Calculated properties

NbC (P-6m2) by PBE → resistivity times mean free path, ρλ (in the basal plane) 6.604 10⁻¹⁶ Ω m², resistivity times mean free path, ρλ (along c) 8.441 10⁻¹⁶ Ω m²
hexagonal CrSe (P63/mmc) by PET-OMat-S (machine-learned potential) → volume 19.6 Å³ per atom; vs experiment: volume = 17.69 Å³/atom (diffraction)